{"compound": "MgAl₂Te₂S₂", "space_group": "C2", "method": "r2SCAN+rVV10", "ρ_calc [g/cm³]": 3.51, "formation energy ΔE_cp relative to the most competing phases [meV/atom]": 47, "atomization energy per atom [eV per atom]": 3.93}
{"compound": "WMoO₆(001) surface", "space_group": "P2₁", "method": "r2SCAN+U+rVV10", "E_vac − E_VBM [eV]": 8.14}
{"compound": "EuMn₃InAl₇Te₁₆", "space_group": "P1", "method": "HSE", "volume per atom [Å³ per atom]": 33.6}
{"compound": "Pm2Ti2O7", "space_group": "Fd-3m", "method": "r²SCAN", "elastic shear modulus [GPa]": 105, "modulus of elasticity in tension [GPa]": 269}
{"compound": "Ca₃Ge₇Si₅O₂₇", "space_group": "P1", "system": "point defect Cr_Ge", "method": "the study of a defect (r2SCAN, against HSE06's band edges)", "formation energy of the defect with the Fermi level at mid-gap, under growth conditions that favour it [eV]": 0.45}
{"compound": "PbCu16Zn8Si7Te32", "space_group": "P-42m", "system": "(101) surface", "method": "r²SCAN", "E_surf [J m-2]": 0.37}
{"compound": "HfNF", "space_group": "Pmmn", "method": "r2SCAN+rVV10", "computed band gap [eV]": 2.68}
{"compound": "Mg₂TaRu", "space_group": "P4/nmm", "method": "r²SCAN", "elastic shear modulus [GPa]": 68, "modulus of elasticity in tension [GPa]": 161}
{"compound": "FePd₃(001) surface", "space_group": "P4/mmm", "method": "r²SCAN", "E_surf [J m-2]": 1.60}
{"compound": "TaAu2", "space_group": "Cmcm", "method": "r²SCAN", "bulk modulus B_0 [GPa]": 199}
{"compound": "TlAgF₂", "space_group": "R3̄m", "method": "r²SCAN", "bulk modulus B_0 [GPa]": 49}
{"compound": "barium monogermanide", "space_group": "I4₁/amd", "expt.": "BaGe (Cmcm): volume = 32.45 Å³/atom (diffraction)", "method": "r2SCAN+rVV10", "volume per atom [Å³ per atom]": 32.9}
{"compound": "Al₂TaS₆(112̄1) surface", "space_group": "P3̄1m", "method": "r2SCAN+D4", "E_surf [J m-2]": 0.28}
{"compound": "RbCaAu2As2", "space_group": "P-6m2", "method": "r²SCAN", "formation enthalpy [eV per atom]": -0.73}
{"compound": "NaPtRhO4", "space_group": "Pnma", "method": "r²SCAN", "volume per atom [Å³ per atom]": 10.8}
{"compound": "Ti₃₃Ge₂Si₁₃", "space_group": "F222", "method": "r²SCAN", "formation enthalpy [eV per atom]": -0.63}
{"compound": "Zr3SnO8", "space_group": "P-43m", "method": "G0W0@r2SCAN", "computed difference between the direct and fundamental G0W0 band gaps without excitonic effects [eV]": 0.05}
{"compound": "Na₂Hf₃N₄(0001) surface", "space_group": "R3̄m", "method": "GGA-PBEsol", "work function φ [eV]": 3.48}
{"compound": "RaB6", "space_group": "Pm-3m", "system": "(110) surface", "method": "r2SCAN+rVV10", "E_surf [J m-2]": 2.39}
{"compound": "Y₂ThO₄ClF", "space_group": "P3̄m1", "method": "r2SCAN+rVV10", "elastic shear modulus [GPa]": 43, "modulus of elasticity in tension [GPa]": 110}
{"compound": "Nd2Ni2S", "space_group": "R-3m", "method": "r²SCAN", "elastic shear modulus [GPa]": 35, "modulus of elasticity in tension [GPa]": 94}
{"compound": "Ti2Rh5B5", "space_group": "P3m1", "method": "r²SCAN", "formation enthalpy [eV per atom]": -0.55}
{"compound": "tetragonal perovskite TiSnO₃", "space_group": "P4mm", "method": "r²SCAN", "formation enthalpy [eV per atom]": -2.46}
{"compound": "TaPd₃(010) surface", "space_group": "Pmmn", "method": "r²SCAN", "E_surf [J m-2]": 1.92}
{"compound": "Be₂SnSiAs₄", "space_group": "I4̄", "method": "DD-RSH-CAM with spin-orbit coupling", "computed band gap [eV]": 1.23}
{"compound": "K₈H₂(OH)", "space_group": "P4/nmm", "method": "r2SCAN+rVV10", "maximum magnetic moment on an individual atom [Bohr magnetons]": 0.02, "saturation magnetic polarisation J_s [T]": 0.01, "absolute value of the spin polarization at E_F [%]": 7}
{"compound": "Ni₂Ga₃", "space_group": "P3̄m1", "method": "r²SCAN", "mean E_vac for a set of vacancies [eV]": 1.29}
{"compound": "TlAg2InS4", "space_group": "I-4", "method": "r2SCAN+rVV10", "formation enthalpy [eV per atom]": -0.38}
{"compound": "Bi31MoAs16S32", "space_group": "Pm", "method": "r2SCAN+rVV10", "computed band gap [eV]": 0.58}
{"compound": "CdSnSe2", "space_group": "Pnma", "method": "GGA-PBEsol", "magnetization M [μ_B/atom]": 0.00}
{"compound": "SrRhO₃(011) surface", "space_group": "Pnma", "method": "r²SCAN", "E_surf [J m-2]": 1.29}
{"compound": "Ca₅Mg₄(AsO₄)₆", "space_group": "I4₁22", "method": "r²SCAN", "magnetization M [μ_B/atom]": 0.00}